DFT results

r²SCAN+rVV10 run on HfTe2 (P-3m1), -4.5% uniaxial strain along [1-100], other dimensions held (remark: without LO-TO splitting) finished: top zone-centre optical mode = 188 cm⁻¹
DFT (r2SCAN) run on Sc2In2GaN5 (Cm), +4.5% shear strain between [100] and [010] finished: me* = 0.22 mₑ
DFT-PBEsol run on cadmium metastannate (C2/m, No. 12), biaxially strained by -3.6% in the (001) plane (remark: doubtful) finished: hole effective mass mh* harmonically averaged over directions = 1.800 mₑ
DFT-PBE run on CoMnLi2P2 (P-4m2, No. 115), biaxially strained by +1% in the (001) plane finished: lowest optical phonon frequency at Γ (imaginary shown as negative) = 227.0 cm⁻¹
hybrid DFT (HSE06) run on wurtzite carborundum, starting from the wurtzite structure finished: calculated minimum vertical band gap = 5.063 eV; vs experiment: SiC (cubic, F-43m): smallest direct gap = 6.0 eV (300 K)
PET-OMAD-S (machine-learned potential) run on Cu2AgPd (P4/mmm, No. 123) finished: Hill shear modulus = 48.60 GPa, Young's modulus (Voigt–Reuss–Hill average) = 131.5 GPa, elastic modulus C11 = 203.1 GPa, elastic modulus C12 = 115.5 GPa, elastic modulus C13 = 137.3 GPa, elastic modulus C33 = 162.1 GPa
SevenNet-l3i5+D3(BJ) (machine-learned potential) run on ZrSn3Se8 (P-3m1), +3% uniaxial strain along [1-100], other dimensions held finished: strain-induced change in total energy = 5.603 meV/atom, uniaxial stress (tension positive) = 2.237 GPa
DFT (LDA) run on Hf4SO7 (P1, No. 1), +2% strain along [010], no Poisson relaxation finished: calculated band-gap energy = 3.1 eV
DFT-PBEsol run on Ni4Pt4Ge3Si5 (Pm, No. 6), uniaxial strain ε = +2.4% along [010] finished: a = 5.360 Å, unit-cell parameter b = 3.584 Å, cell parameter along the c axis = 11.62 Å, density = 10.22 g/cm³, mean NN distance = 2.358 Å, shortest Ni–X distance (X in the first shell) = 2.295 Å
DFT-PBE run on silicon(IV) oxide (I41/amd, No. 141), uniaxial strain ε = -0.8% along [100] finished: lowest optical phonon frequency at Γ (imaginary shown as negative) = 332.9 cm⁻¹
DFT (r2SCAN) run on Nb5TaN6 (Imm2, No. 44), uniaxial strain ε = -3% along [001] finished: distance from tantalum to the furthest atom in its first coordination sphere = 2.224 Å, ⟨ε⊥⟩ = 0.677 %
SevenNet-l3i5 (machine-learned potential) run on rhombohedral bismuth iron oxide (R3c, No. 161) finished: volume = 13 Å3/atom; vs experiment: volume = 12.48 Å³/atom (diffraction)
SevenNet-l3i5+D3(BJ) (machine-learned potential) run on ZrHfS4 (Pmmn, No. 59) finished: volume = 20 Å3/atom
DFT-PBEsol run on SnHfSrBaO6 (P42/mmc, No. 131) finished: density = 7.389 g/cm³, mean NN distance = 2.222 Å, a = 5.801 Å, cell parameter along the c axis = 8.256 Å, avg. NN distance at the Sn site (6 neighbors) = 2.052 Å
SevenNet-0 (machine-learned potential) run on Ba4SrO5 (I4/mmm) finished: elastic modulus C44 = 31.75 GPa
MACE-MPA-0 (machine-learned potential) run on Ta2SrLi2S7 (I4/mmm, No. 139) (remark: doubtful: it relaxed to a cell whose proportions differ from the given one's by over 8%) finished: lowest optical phonon frequency at Γ (imaginary shown as negative) = -95.38 cm⁻¹
DFT-PBE run on In2Ti3Zr3C2 (P4mm, No. 99) finished: density = 6.422 g/cm³, mean NN distance = 2.356 Å, a = 4.437 Å, cell parameter along the c axis = 8.811 Å
DFT (LDA) run on Ga4Br7 (R-3m) finished: me* = 0.45 mₑ
optB88-vdW run on Al2Bi2As3Br3, two-dimensional (2D) nanosheet (remark: doubtful) finished: EA = 4.5 eV
GFN1-xTB (tight binding) run on VTiC2 (R-3m, No. 166), biaxially strained by -1% in the (11-20) plane finished: volume = 9 Å3/atom
DFT-PBEsol run on GeBi2Te4, two-dimensional (2D) nanosheet finished: a = 4.289 Å, mean NN distance = 3.005 Å, thickness d from the bottommost to the topmost atom = 10.95 Å
MACE-MPA-0 (machine-learned potential) run on SnGeSi10 (Cm, No. 8), biaxially strained by -2% in the (100) plane finished: volume = 21 Å3/atom
DFT-PBE run on Ga2PSb (P-4m2, No. 115) (remark: without LO-TO splitting) finished: top zone-centre optical mode = 302 cm⁻¹
SevenNet-l3i5 (machine-learned potential) run on SnTiCa2O6 (Pmm2, No. 25) (remark: without LO-TO splitting) finished: top zone-centre optical mode = 751 cm⁻¹